{"compound": "Co2NiSi6", "space_group": "P-3m1", "system": "at 12 GPa", "method": "SevenNet-0 (machine-learned potential)", "average volume per atom [Å³ per atom]": 12.2}
{"compound": "B2 HfRu", "measured": "volume = 16.90 Å³/atom (diffraction)", "method": "r2SCAN meta-GGA", "average volume per atom [Å³ per atom]": 16.8}
{"compound": "As3Ga6PSb2", "space_group": "Pmm2", "method": "DFT-LDA", "average volume per atom [Å³ per atom]": 23.4}
{"compound": "K2Si2O5", "space_group": "I41/a", "measured": "K2Si2O5 (phase not stated): formation enthalpy = -574.7 kcal/mol (single crystal, 298 K)", "method": "DFT (PBE)", "remark": "doubtful: it includes the strain energy of another functional's geometry", "formation enthalpy [eV/atom]": -2.53}
{"compound": "NbP2Ta", "space_group": "Pmm2", "system": "-1.5% biaxial strain parallel to (010), zero out-of-plane strain", "method": "DFT (PBEsol)", "mean density of states in a window of roughly ±0.2 eV centred on E_F [states/eV per atom]": 0.105, "elastic strain energy [meV/atom]": 10.92, "mean biaxial stress (tension positive) [GPa]": -7.487}
{"compound": "sphalerite-type CdSe", "system": "uniaxial strain ε = +3% along [001]", "measured": "unstrained CdSe (zincblende, F-43m): zone-centre TO phonon = 169 cm⁻¹ (300 K)", "method": "vdW-DF-C09", "remark": "without LO-TO splitting", "highest-frequency Γ mode without LO–TO splitting [1/cm]": 182}
{"compound": "Ti", "space_group": "P6/mmm", "method": "DFT (PBE)", "mean density of states in a window of roughly ±0.2 eV centred on E_F [states/eV per atom]": 0.977, "E − E_bcc [meV/atom]": -116.7}
{"compound": "Ta2O4S", "space_group": "C2/m", "method": "DFT (PBEsol)", "remark": "doubtful", "VRH shear modulus G [GPa]": 43.24, "isotropic Young's modulus in the Voigt–Reuss–Hill (VRH) scheme [GPa]": 116.7, "Poisson's ratio (Hill)": 0.349, "longitudinal sound speed in the polycrystalline material [km/s]": 5.986, "polycrystalline shear wave velocity [km/s]": 2.881, "θ_D^el [K]": 350.3}
{"compound": "Ge3Pd4Si", "space_group": "I4mm", "method": "PBE+rVV10L", "average volume per atom [Å³ per atom]": 15.6}
{"compound": "Al2CuPt", "space_group": "P4mm", "method": "r2SCAN meta-GGA", "mean density of states in a window of roughly ±0.2 eV centred on E_F [states/eV per atom]": 0.307, "⟨v_F⟩ [10⁵ m/s]": 8.440}
{"compound": "Ho2Ni3Ge5", "space_group": "Ibam", "method": "DFT (PBE)", "cell length a [Å]": 9.748, "unit cell dimension b [Å]": 11.55, "c-axis length [Å]": 5.878}
{"compound": "SrCa2F6", "space_group": "I4/mmm", "system": "+1% biaxial strain in the (001) plane", "method": "r2SCAN+D3(BJ)", "electron band mass [m0]": 0.58}
{"compound": "Co3Dy4Mn5", "space_group": "P6_3/mmc", "method": "DFT (PBE)", "average volume per atom [Å³ per atom]": 15.7}
{"compound": "PbSnO3", "space_group": "R32", "method": "DFT (PBE)", "electron band mass [m0]": 0.55}
{"compound": "TiSn3S8", "space_group": "R-3m", "method": "DFT (PBE)", "incompressibility [GPa]": 38}
{"compound": "Ge2Mn2Se3Te", "space_group": "Pm", "method": "rev-vdW-DF2", "first-shell ⟨d⟩ at the Mn site [Å]": 2.961}
{"compound": "Ge3Nb4Si5Ti4", "space_group": "Pm", "method": "revTPSS", "remark": "doubtful: it includes the strain energy of another functional's geometry", "formation enthalpy [eV/atom]": -0.52}
{"compound": "wurtzite MgTe", "method": "DFT (PBEsol)", "frequency of the lowest Γ-point optical mode (negative values denote imaginary frequencies) [1/cm]": 36.29}
{"compound": "Bi3SbSe6", "system": "isolated sheet", "method": "DFT (PBEsol)", "cell length a [Å]": 4.084, "unit cell dimension b [Å]": 7.079, "mean nearest-neighbor separation [Å]": 2.846, "thickness between the outermost atoms [Å]": 6.965, "minimum first-shell coordination distance d_min of Se [Å]": 2.733, "longest Se–X distance (X = first-shell neighbor) [Å]": 3.076}
{"compound": "MoN3Zr2", "space_group": "P-3m1", "method": "PBE+rVV10L", "mean density of states in a window of roughly ±0.2 eV centred on E_F [states/eV per atom]": 0.516}
{"compound": "Hf2S8TiZr", "space_group": "P2/m", "system": "+4.5% axial strain along [010] at fixed cross-section", "method": "DFT-LDA", "calculated direct band gap [eV]": 0.388}
{"compound": "Al4AsP3", "space_group": "P-43m", "system": "+1.5% biaxial strain parallel to (111), zero out-of-plane strain", "method": "PBE0", "calculated direct band gap [eV]": 2.652}
{"compound": "SD-Li2NO2P", "system": "+2% (010) biaxial strain", "method": "r2SCAN meta-GGA", "average volume per atom [Å³ per atom]": 9.8}
{"compound": "HfN8Si5", "space_group": "I-4", "method": "PET-MAD-S 1.6 (machine-learned potential)", "remark": "without LO-TO splitting", "highest-frequency Γ mode without LO–TO splitting [1/cm]": 985}